DFT results

AM05 run on LiLuO2 in I41/amd, +1.5% biaxial strain in the (110) plane, other dimensions held finished: mh* (harmonic average over directions) = 0.967 m_e, ΔE vs. the undeformed cell = 4.664 meV/atom, mean biaxial stress (tension positive) = 3.664 GPa
PBEsol run on Cs₃NaAu₂Sb₂ in Pm finished: GH = 4.48 GPa, VRH Young's modulus = 12.17 GPa, isotropic Poisson ratio (VRH) = 0.358, longitudinal sound velocity vl (polycrystalline) = 1.849 km s⁻¹, vt (polycrystal) = 0.870 km s⁻¹
PBEsol run on MgB₂SiN₄ in I4̄2m (remark: without LO-TO splitting) finished: highest optical phonon frequency at Γ = 943 cm⁻¹
r²SCAN run on W₂CrMn in Fm3̄m, constrained to the V₂CrMn lattice finished: B0 = 491 GPa
MACE-MPA-0 (machine-learned potential) run on LaCaPO in R3̄m finished: GH = 31.34 GPa, VRH Young's modulus = 81.28 GPa, elastic constant C11 = 96.80 GPa, elastic constant C12 = 50.64 GPa, elastic constant C13 = 50.86 GPa, elastic constant C33 = 101.1 GPa
SevenNet-0 (machine-learned potential) run on Cu₂CdSiSe₄ in I4̄2m finished: wavenumber of the lowest-lying optical phonon at the Brillouin zone centre (negative if imaginary) = 41.87 cm⁻¹
r²SCAN run on TaWV₂C₄ in C2/m, constrained to the ZrWV₂C₄ lattice (remark: doubtful: the average over energy may be far from the value at the Fermi level itself, and can even change the other way) finished: near-Fermi-level density of states (DOS, window half-width ≈ 0.2 eV) = 0.443 states/eV per atom
r²SCAN run on As₅P, 2D slab (remark: doubtful: it relaxed to a cell whose proportions differ from the given one's by over 8%) finished: ionization energy = 4.84 eV
PBEsol run on Ta₂CrGe₃C₆ in P3m1 finished: V/N = 12.4 Å³/atom
AM05 run on WMo₂Co₂ in I4mm finished: near-Fermi-level density of states (DOS, window half-width ≈ 0.2 eV) = 1.141 states/eV per atom, spin polarisation in the vicinity of the Fermi level = -51.67 %, largest local spin magnetic moment μ_spin = 0.947 μB
rev-vdW-DF2 run on GeSe in F4̄3m finished: V/N = 31.3 Å³/atom [experiment: GeSe (Pnma): volume 22.57 Å³/atom (diffraction)]
OFR2 run on BeAg₂F₄ in I4̄2m finished: median photon energy hν for optical transitions = 8.878 eV